DFT results

r2SCAN run on Li1 Rh3 Zr2 (P-3m1, no. 164) finished: density = 8.58 g/cm³, energy above competing phases = -33 meV/atom, cohesive energy = 5.65 eV/atom, states at Fermi level = 0.33 per eV per atom
evGW0 run on Y2Ge2O7 (P41212) finished: calculated band gap = 7.0 eV
r2SCAN run on Co1 Ge1 Sn1 (F-43m, no. 216) finished: density = 8.13 g/cm³, energy above competing phases = 145 meV/atom, cohesive energy = 3.88 eV/atom, states at Fermi level = 0.48 per eV per atom
G0W0 from r²SCAN run on Hf2 Se1 (P6_3/mmc, no. 194) finished: lifetime of electrons at 2 eV by G0W0 = 5.3 fs, inelastic mean free path of electrons at 2 eV by G0W0 = 2.2 nm, inelastic mean free path of electrons at 5 eV by G0W0 = 0.5 nm, lifetime of holes at 2 eV by G0W0 = 5.6 fs, inelastic mean free path of holes at 2 eV by G0W0 = 1.4 nm
r²SCAN+rVV10 run on Li2 Se4 Sn1 Zn1 (I-4, no. 82) finished: volume = 24 Å³/atom; vs lab value: Li2 Se4 Sn1 Zn1 (Pc): volume = 24.45 Å³/atom (296 K, diffraction)
r2SCAN run on Al4 Ge1 O8 (C2/m, no. 12) finished: lattice thermal conductivity along a at 300 K by the Boltzmann equation in r2SCAN = 16.35 W/(m K), lattice thermal conductivity along b at 300 K by the Boltzmann equation in r2SCAN = 41.34 W/(m K), lattice thermal conductivity along c at 300 K by the Boltzmann equation in r2SCAN = 20.21 W/(m K), free path beyond which half of the heat is carried at 300 K by the Boltzmann equation in r2SCAN = 51.2 nm, mean lattice thermal conductivity with one isotope of each element at 300 K by the Boltzmann equation in r2SCAN = 27.34 W/(m K), share of the heat-carrying phonons' scattering that is by four-phonon collisions at 300 K by the Boltzmann equation in r2SCAN = 2.7 %
r2SCAN run on Bi1 Gd1 Te1 (P4/nmm, no. 129) finished: volume = 30 Å³/atom
DD-r²SCANH with spin-orbit coupling run on Ag1 Pt1 S3 Sb1 (P2_12_12_1, no. 19) finished: excess of the least direct gap over the band gap by DD-r2SCANH = 0.01 eV
r2SCAN run on CaPbTe2 (R-3m), (10-17) surface finished: surface energy = 0.3 J/m2
r²SCAN+rVV10 run on NaGe3SbTe5 (R3m) finished: density = 5.83 g/cm³, cohesive energy = 3.08 eV/atom
HSE06+D3 run on In2Sb4Se9 (P-3c1) finished: calculated least direct gap = 0.22 eV, density = 5.93 g/cm³, energy above competing phases = 128 meV/atom
r2SCAN run on RbAu3Ga2 (Pnma), (110) surface finished: work function = 3.5 eV
r2SCAN run on Ge1 O4 Ti1 (Cmmm, no. 65) finished: calculated gap's slope with the logarithm of the volume = -1.64 eV, gap's slope with pressure = 6.9 meV per GPa, calculated least direct gap's slope with the logarithm of the volume = -1.64 eV
r²SCAN+U run on Mg1 Ni4 O8 (R-3m, no. 166), (01-12)-oriented surface finished: ionization energy = 6.8 eV
r2SCAN run on In1 N1 O1 Zn1 (Pmc2_1, no. 26) finished: net magnetic moment = 0.0 μB/atom
r2SCAN run on Li2 O3 Pd1 (C2/m, no. 12) finished: lattice thermal conductivity in its best direction at 300 K by the Boltzmann equation in r2SCAN = 7.51 W/(m K)
HSEsol run on BaZnO2 (P3121) finished: calculated least direct gap = 4.02 eV, calculated band gap with spin-orbit coupling = 4.00 eV, density = 5.98 g/cm³, energy above competing phases = -12 meV/atom
the bands' velocities (r²SCAN, with PBEsol's spin-orbit correction) run on Sn4 Sr1 (Cmcm, no. 63) finished: plasma energy in r2SCAN = 4.98 eV
r2SCAN run on Mg2 O7 Rb2 Si2 (P-31m, no. 162), (20-21)-oriented surface finished: surface energy = 0.7 J/m2
r²SCANh run on Ca3Al2O6 (I4/mmm) finished: calculated band gap = 4.1 eV
r²SCAN+U run on Cu8 Fe2 O21 P4 (C2/m, no. 12) finished: calculated band gap = 1.3 eV
r²SCAN with independent particles and HSE06's gap run on Ca3 In2 O6 (Pmc2_1, no. 26) finished: Abbe number = 33.6, spread of the onset of absorption between polarisations = 0.20 eV, electronic permittivity by independent particles = 3.65
r2SCAN run on In2 Ir3 Zr2 (R-3m, no. 166), (0001)-oriented surface finished: work function = 4.4 eV
r2SCAN run on ordered Hf0.5Zr0.5N (P6_3/mmc, no. 194) finished: net magnetic moment = 0.0 μB/atom